{"formula": "C6H10INO2", "sg": "P-1", "case": "at 8 GPa", "xc": "r2SCAN+D3(BJ)", "volume [Å³/atom]": 7.6, "experiment": "C6H10INO2 (P-1) at ambient pressure: volume 10.57 Å³/atom (293 K, diffraction)"}
{"formula": "IrNi4", "sg": "Immm", "xc": "DFT (PBEsol)", "volume [Å³/atom]": 11.2}
{"formula": "barium tin telluride Ba₂SnTe₃", "sg": "No. 15", "case": "pressurized to 1.5 GPa", "xc": "DFT-LDA", "volume [Å³/atom]": 36.4}
{"formula": "La-Ni-Al compound LaNiAl", "sg": "No. 12", "xc": "HSEsol", "volume [Å³/atom]": 20.2}
{"formula": "iron cobalt nickel boride Fe₄CoNi₃B₄", "sg": "No. 38", "xc": "PET-OMat-S (machine-learned potential)", "volume [Å³/atom]": 8.9}
{"formula": "lanthanum yttrium silicide LaY₃Si₄", "sg": "No. 6", "case": "Amm2 ordered phase, 39% dissimilar pairs", "xc": "DFT (r2SCAN)", "volume [Å³/atom]": 22.8}
{"formula": "CoAgCu6", "sg": "P2/m", "xc": "EAM (force field)", "volume [Å³/atom]": 12.6}
{"formula": "barium yttrium manganese phosphide BaYMn₄P₄", "sg": "No. 123", "xc": "DFT (PBEsol)", "volume [Å³/atom]": 15.9}
{"formula": "strontium nickel silicide Sr₂NiSi₃", "sg": "No. 189", "xc": "PET-OMat-S (machine-learned potential)", "volume [Å³/atom]": 22.2}
{"formula": "CaFePdSi2", "sg": "I-4m2", "xc": "DFT (r2SCAN)", "volume [Å³/atom]": 16.2}
{"formula": "Al2 Ga2 N1 P3", "sg": "No. 8", "case": "-1% biaxial strain parallel to (100)", "xc": "DFT (r2SCAN)", "volume [Å³/atom]": 17.2}
{"formula": "mercury cadmium zinc selenide HgCdZnSe₃", "sg": "No. 44", "xc": "DFT (r2SCAN)", "volume [Å³/atom]": 26.9}
{"formula": "calcium indium arsenide CaIn₂As", "sg": "No. 123", "xc": "DFT (r2SCAN)", "volume [Å³/atom]": 24.7}
{"formula": "Fe-Ni compound Fe₃Ni₅", "sg": "No. 123", "xc": "DFT (PBEsol)", "volume [Å³/atom]": 10.7}
{"formula": "Sr-Pd-Al compound Sr₂Pd₂Al", "sg": "No. 43", "case": "+2% biaxial strain parallel to (001)", "xc": "DFT (r2SCAN)", "volume [Å³/atom]": 25.3, "experiment": "unstrained Sr2Pd2Al (Fdd2): volume 24.52 Å³/atom (293 K, diffraction)"}
{"formula": "wolframite-type ScTaO₄", "case": "-2.4% axial strain in the [010] direction", "xc": "DFT (r2SCAN)", "volume [Å³/atom]": 11.6}
{"formula": "Co-Pt-Ni compound CoPtNi", "sg": "No. 156", "case": "-1.5% biaxial strain parallel to (112̄0)", "xc": "DFT (PBEsol)", "volume [Å³/atom]": 12.1}
{"formula": "Ge2 Se3 Sn4 Te3", "sg": "No. 10", "case": "pressurized to 2 GPa", "xc": "DFT-LDA", "volume [Å³/atom]": 25.5}
{"formula": "Pt3Ni2", "sg": "P-1", "case": "spins alternating (100) planes", "xc": "DFT (PBEsol)", "volume [Å³/atom]": 13.3}
{"formula": "ordered In₀.₄Al₀.₆As₀.₂P₀.₈", "sg": "No. 160", "case": "-1.6% biaxial strain parallel to (0001)", "xc": "DFT (PBEsol)", "volume [Å³/atom]": 22.3}
{"formula": "zinc iridium germanide ZnIr₂Ge", "sg": "No. 225", "xc": "DFT (r2SCAN)", "volume [Å³/atom]": 13.8}
{"formula": "Ir-Al compound IrAl", "sg": "No. 198", "xc": "CHGNet 0.3.0 (machine-learned potential)", "volume [Å³/atom]": 14.1}
{"formula": "ZrRuCoGa", "sg": "F-43m", "xc": "SCAN", "volume [Å³/atom]": 14.4}
{"formula": "HfSnSe4", "sg": "P-3m1", "case": "+1% biaxial strain in the (0001) plane", "xc": "r2SCAN+rVV10", "volume [Å³/atom]": 26.2}
{"formula": "ordered PbHgS₁.₇₅Se₀.₂₅", "sg": "No. 156", "xc": "DFT (r2SCAN)", "volume [Å³/atom]": 30.9}
{"formula": "ordered In₀.₅Ga₀.₅As", "sg": "No. 25", "xc": "OFR2", "volume [Å³/atom]": 20.7}
{"formula": "S1 Se1 Si1", "sg": "No. 57", "case": "Pbcm ordered phase, 33% dissimilar pairs", "xc": "r2SCAN+D3(BJ)", "volume [Å³/atom]": 26.0}
{"formula": "TaAg8", "sg": "I4/mmm", "xc": "DFT (r2SCAN)", "volume [Å³/atom]": 17.5}
{"formula": "cesium mercury zinc selenide CsHgZnSe₂", "sg": "No. 67", "xc": "MACE-MPA-0 (machine-learned potential)", "volume [Å³/atom]": 35.1}
{"formula": "K6ZnCdH10", "sg": "I-42m", "case": "+2% biaxial strain in the (001) plane", "xc": "PET-OMat-S (machine-learned potential)", "volume [Å³/atom]": 19.1}
{"formula": "NbV4Rh", "sg": "F-43m", "case": "+1.5% uniaxial strain along [001]", "xc": "PET-MAD-S 1.6 (machine-learned potential)", "volume [Å³/atom]": 14.1}
{"formula": "Sc-Co-Zn compound ScCoZn", "sg": "No. 74", "case": "+1% biaxial strain parallel to (100)", "xc": "DFT (PBEsol)", "volume [Å³/atom]": 14.4}